{"compound": "LiCl", "space_group": "P63mc", "measured": "LiCl (Fm-3m): band gap = 9.4 eV", "method": "GW (G0W0 from PBE)", "calculated direct band gap [eV]": 8.922}
{"compound": "Cd3SSe2", "space_group": "Cm", "method": "r²SCAN", "remark": "doubtful: it includes the strain energy of another functional's geometry", "configurational energy (Imm2 ordering taken as zero) [meV/atom]": 1.735}
{"compound": "SbVS4", "space_group": "No. 187", "method": "PBE+D3(BJ)", "D(E) averaged from about 0.2 eV below to about 0.2 eV above EF [states/eV per atom]": 0.537, "spin polarization P close to the Fermi level [%]": -28.63, "highest spin magnetic moment among all atomic sites [μB]": 0.743}
{"compound": "BaSb2O6", "space_group": "No. 162", "system": "under biaxial strain of -3.6% in the (11-20) plane", "method": "GGA-PBEsol", "calculated band-gap energy [eV]": 2.99}
{"compound": "Mg3Zn4O7", "space_group": "No. 160", "system": "R3m chemical order, 14% hetero-pairs", "method": "SevenNet-l3i5 (machine-learned potential)", "average volume per atom [Å³/atom]": 12.3}
{"compound": "cubic perovskite BaMoO3", "space_group": "Pm-3m", "system": "+1% biaxial strain in the (110) plane", "method": "GGA-PBEsol", "remark": "without LO-TO splitting", "highest optical phonon frequency at Γ [cm⁻¹]": 557}
{"compound": "H2ZnSO5", "space_group": "No. 2", "system": "under biaxial strain of -3.6% in the (100) plane", "method": "mBJ", "calculated direct band gap [eV]": 7.354}
{"compound": "SiGe", "space_group": "P3m1", "system": "at 2 GPa", "measured": "Si0.5Ge0.5 (alloy, amorphous): optical gap = 1.45 eV (film, hydrogenated a-Si,Ge:H, about 50 at.% Ge, glow discharge, Tauc plot)", "method": "HSE", "calculated band-gap energy [eV]": 0.90}
{"compound": "Sn2Si7C", "space_group": "No. 1", "method": "r²SCAN", "calculated band-gap energy [eV]": 0.00}
{"compound": "BaTeO4", "space_group": "No. 216", "method": "r²SCAN", "calculated band-gap energy [eV]": 2.64}
{"compound": "GaAl2Sb3", "space_group": "Cm", "method": "HSE06@PBE", "calculated band-gap energy [eV]": 1.27}
{"compound": "YAgSe2", "space_group": "P212121", "method": "r²SCAN", "calculated band-gap energy [eV]": 1.57}
{"compound": "ZrTi2N3", "space_group": "Immm", "method": "GGA-PBE", "D(E) averaged from about 0.2 eV below to about 0.2 eV above EF [states/eV per atom]": 0.427}
{"compound": "alpha-cristobalite SiO2", "system": "uniaxial strain ε = -1% along [001]", "measured": "unstrained SiO2 (P41212): volume = 14.35 Å³/atom (diffraction)", "method": "GGA-PBE", "average volume per atom [Å³/atom]": 15.2}
{"compound": "FeCO3", "space_group": "No. 167", "system": "external pressure of 5 GPa", "method": "GGA-PBEsol", "remark": "without LO-TO splitting", "highest optical phonon frequency at Γ [cm⁻¹]": 1386}
{"compound": "CoAgCu2Al6", "space_group": "No. 156", "system": "uniaxial strain ε = +1.6% along [0001]", "method": "GGA-PBEsol", "average volume per atom [Å³/atom]": 15.0}
{"compound": "AlZrN2", "space_group": "No. 164", "method": "PET-OMat-S (machine-learned potential)", "C44 [GPa]": 109.9, "VRH Poisson's ratio": 0.231, "longitudinal wave velocity of the polycrystalline aggregate [km/s]": 8.555, "polycrystalline shear wave velocity [km/s]": 5.057, "Debye temperature ΘD from the average sound velocity [K]": 757.5}
{"compound": "Co2PtSi6", "space_group": "No. 71", "method": "GGA-PBE", "D(E) averaged from about 0.2 eV below to about 0.2 eV above EF [states/eV per atom]": 0.302}
{"compound": "SiWO5", "space_group": "Pm", "system": "+0.5% biaxial strain in the (001) plane", "method": "MACE-MPA-0 (machine-learned potential)", "average volume per atom [Å³/atom]": 14.2}
{"compound": "InGaPAs", "space_group": "No. 160", "system": "under biaxial strain of +1.5% in the (0001) plane", "method": "LDA", "strain-induced change in total energy [meV/atom]": 4.432, "direction-averaged in-plane stress σip (positive for tension) [GPa]": 2.039}
{"compound": "ScInSiGeO7", "space_group": "P1", "method": "GGA-PBEsol", "first-shell In bond distance (max.) [Å]": 2.304}
{"compound": "NiPtCd2Al8", "space_group": "No. 10", "system": "under biaxial strain of -0.75% in the (001) plane", "method": "GGA-PBEsol", "calculated band-gap energy [eV]": 0.00}
{"compound": "HgBa2Ca2Zn3O8", "space_group": "No. 123", "system": "uniaxial strain ε = +1.6% along [100]", "method": "GGA-PBEsol", "D(E) averaged from about 0.4 eV below to about 0.4 eV above EF [states/eV per atom]": 0.130, "strain-induced change in total energy [meV/atom]": 1.004, "uniaxial stress (tension positive) [GPa]": 1.453}
{"compound": "Hf2Si4C5", "space_group": "No. 166", "method": "r²SCAN", "remark": "doubtful: it includes the strain energy of another functional's geometry", "formation energy per atom [eV per atom]": -0.27}
{"compound": "GaAlAs2", "space_group": "No. 8", "system": "uniaxial strain ε = -0.75% along [100]", "method": "CHGNet 0.3.0 (machine-learned potential)", "average volume per atom [Å³/atom]": 23.6}
{"compound": "BaMnO3", "space_group": "No. 186", "measured": "BaMnO3 (hexagonal, P63/mmc): ordered moment = 3 μB (for Mn, 1.8 K)", "method": "PBEsol+U", "highest spin magnetic moment among all atomic sites [μB]": 2.708}
{"compound": "Na2ZnSiO4", "space_group": "Pc", "method": "r²SCAN", "distance from silicon to the closest atom in its first coordination shell [Å]": 1.637, "first-shell Si bond distance (max.) [Å]": 1.644}
{"compound": "AlN", "space_group": "F-43m", "system": "on the lattice of GaN", "measured": "unstrained AlN (zinc blende, F-43m): band gap = 5.34 eV (indirect)", "method": "HSE", "calculated band-gap energy [eV]": 4.51}
{"compound": "MgO", "space_group": "No. 216", "measured": "MgO (Fm-3m): static permittivity = 10 (298 K)", "method": "GGA-PBEsol", "static k value": 5.9}
{"compound": "V2Cr2O5F7", "space_group": "No. 5", "method": "r²SCAN", "magnetization M [μB per atom]": 0.31}
{"compound": "isoferroplatinum (Pt3Fe)", "measured": "ordered moment = 3.3 μB (Cu3Au type, for Fe, 0 K, saturation moment)", "method": "GGA-PBEsol", "remark": "not the ground state", "D(E) averaged from about 0.2 eV below to about 0.2 eV above EF [states/eV per atom]": 1.115, "Fermi-surface average of vF [10⁵ m/s]": 3.106, "spin polarization P close to the Fermi level [%]": -35.88, "highest spin magnetic moment among all atomic sites [μB]": 3.213}
{"compound": "GaSbSe2Te", "system": "freestanding sheet, in-plane strain: +3%, biaxial", "method": "GGA-PBE", "remark": "doubtful", "CBM depth below vacuum [eV]": 5.37}